DFT results

Crystal, Symmetry, System, experimental value, Method, Result
MgTl2SiTe4, I-42m, -, -, GLLB-SC, calculated smallest valence-to-conduction band gap at the same k-point 1.589 eV
Sn2SiS3Se3, #156, on the lattice of Sn2GeS3Se3, -, DD-r2SCANH, calculated smallest valence-to-conduction band gap at the same k-point 2.008 eV
CsK2Br3, #164, -, -, DD-RSH-CAM, calculated smallest valence-to-conduction band gap at the same k-point 7.500 eV
LiZnAsO4, #82, on the lattice of LiZnPO4, -, HSE06, calculated smallest valence-to-conduction band gap at the same k-point 5.649 eV
Si2N2O, #36, +1.6% biaxial strain in the (100) plane, -, DD-r2SCANH, calculated smallest valence-to-conduction band gap at the same k-point 7.950 eV
Li2CdZnSb2, #160, -, -, rSCAN, calculated smallest valence-to-conduction band gap at the same k-point 0.758 eV
Bi2O2S, Pnnm, "+1% uniaxial strain along [001], other dimensions held", -, HSE06, calculated smallest valence-to-conduction band gap at the same k-point 2.058 eV
CdZn3Se4, R3m, -, "CdZn3Se4 (alloy, F-43m): band gap 2.46 eV (film, 15 K, photoluminescence)", PBEsol, calculated smallest valence-to-conduction band gap at the same k-point 0.783 eV
Ge3Si4, #166, -, -, HSE06, calculated smallest valence-to-conduction band gap at the same k-point 1.643 eV
LiLu2O3H, Immm, -, -, HSE06, calculated smallest valence-to-conduction band gap at the same k-point 4.804 eV; harmonic mean of the directional hole effective masses 0.748 m₀
AgAlO2, P63/mmc, -, -, M06-2X, calculated smallest valence-to-conduction band gap at the same k-point 7.723 eV
Be2Zn2TeS3, Cm, -, -, PBEsol+D3(BJ), calculated smallest valence-to-conduction band gap at the same k-point 1.909 eV
In2Ga2BAs5, #119, "+4.5% uniaxial strain along [110], other dimensions held", -, HISS, calculated smallest valence-to-conduction band gap at the same k-point 0.657 eV; strain energy per atom 16.82 meV/atom; uniaxial tensile stress (negative in compression) 5.315 GPa
CaSnSe2, #166, on the lattice of SrSnSe2, -, HSE06, calculated smallest valence-to-conduction band gap at the same k-point 1.530 eV
r-BN, -, -, "BN (hexagonal (layered), P63/mmc): smallest direct gap 6.42 eV (film, 300 K, photocurrent excitation spectroscopy)", r2SCAN-L, calculated smallest valence-to-conduction band gap at the same k-point 4.938 eV
2H-YCuO2, P63/mmc, at 5 GPa, -, PBEsol, calculated smallest valence-to-conduction band gap at the same k-point 2.785 eV